BePbSb<sub>2</sub> [#122], +1% biaxial strain in the (100) plane by r²SCAN-L -> atomic volume 30 Å^3/atom
W<sub>3</sub>P [#223] by DFT (r2SCAN) -> atomic volume 15 Å^3/atom
RhPdZnAl [#99], at 12 GPa by DFT (r2SCAN) -> atomic volume 13 Å^3/atom
Mg<sub>5</sub>ZnO<sub>6</sub> [#123], at 6 GPa by vdW-DF2 -> atomic volume 10 Å^3/atom
ZrTi<sub>2</sub>O [#74] by MS0 (remark: doubtful: the cells may differ in a second way, such as a distortion that only some of them made, so their differences needn't come from the stated change) -> atomic volume 15 Å^3/atom [experiment: ZrTi2O (Cmmm): volume 15.04 Å³/atom (diffraction)]
SnPbTi<sub>2</sub>O<sub>6</sub> [#107] by SCAN -> atomic volume 13 Å^3/atom
α-WCl<sub>6</sub> by PET-OMAD-S+D3(BJ) (machine-learned potential) -> atomic volume 23 Å^3/atom [experiment: volume 25.50 Å³/atom (diffraction)]
Se4O9 [R-3] by r²SCAN+D3(BJ) -> atomic volume 13 Å^3/atom
K<sub>2</sub>AuCuTe<sub>2</sub> [#12] by DFT-LDA -> atomic volume 32 Å^3/atom
HfSnS<sub>4</sub> [#164], +1.5% biaxial strain in the (0001) plane by PET-OMAD-S+D3(BJ) (machine-learned potential) -> atomic volume 21 Å^3/atom
MnCo [#65] by PET-OMat-S (machine-learned potential) (remark: not the ground state) -> atomic volume 11 Å^3/atom
TiWMoSi6 [Fmm2] by PET-MAD-S 1.6 (machine-learned potential) -> atomic volume 13 Å^3/atom
SnSi<sub>7</sub> [#146], +3% biaxial strain in the (0001) plane by optPBE-vdW -> atomic volume 21 Å^3/atom
AuBC4N4 [P-43m] by DFT (r2SCAN) -> atomic volume 18 Å^3/atom
ZrPd<sub>2</sub>Mg [#225] by MS-B86bl -> atomic volume 17 Å^3/atom
VTi<sub>2</sub>SiC<sub>4</sub> [#156], -0.5% uniaxial strain along [11-20] by DFT (r2SCAN) -> atomic volume 12 Å^3/atom